Hf<sub>2</sub>CuN in Cmcm / DFT (PBEsol) / ΔE<sub>f</sub>: -1.05 eV per atom
Sr<sub>5</sub>Bi<sub>3</sub>O in I4/mcm / r²SCAN+rVV10 / ΔE<sub>f</sub>: -1.56 eV per atom
cubic thallium(III) oxide / r²SCAN+rVV10 / ΔE<sub>f</sub>: -0.84 eV per atom; vs experimental value: formation enthalpy -394.6 kJ/mol (298.15 K)
MgHgCd<sub>2</sub>Se<sub>4</sub> in I-42m / HSEsol / ΔE<sub>f</sub>: -0.79 eV per atom
ThSi2-type yttrium disilicide / r²SCAN+rVV10 / ΔE<sub>f</sub>: -0.59 eV per atom
Mn<sub>3</sub>Fe<sub>2</sub>Si<sub>3</sub> in P6<sub>3</sub>/mcm / r2SCAN meta-GGA / ΔE<sub>f</sub>: -0.37 eV per atom
MgPd<sub>8</sub>Sb<sub>2</sub> in P4/mmm / r2SCAN meta-GGA / ΔE<sub>f</sub>: -0.30 eV per atom
Fe<sub>6</sub>Ga<sub>2</sub>Al in C2/m / r2SCAN meta-GGA / ΔE<sub>f</sub>: -0.12 eV per atom
B33 ZrNi / r2SCAN meta-GGA / ΔE<sub>f</sub>: -0.46 eV per atom; vs experimental value: formation enthalpy -101 kJ/mol (298 K, direct synthesis calorimetry)
Li<sub>2</sub>SnSiS<sub>4</sub> in I-42m / HSE06 hybrid DFT / ΔE<sub>f</sub>: -0.96 eV per atom
Sr<sub>3</sub>Ga<sub>3</sub>TaSi<sub>2</sub>O<sub>14</sub> (STGS) in P321 / r2SCAN meta-GGA / ΔE<sub>f</sub>: -2.92 eV per atom
Na<sub>3</sub>Mg<sub>2</sub>In<sub>3</sub> in R-3m / r²SCAN+rVV10 / ΔE<sub>f</sub>: -0.14 eV per atom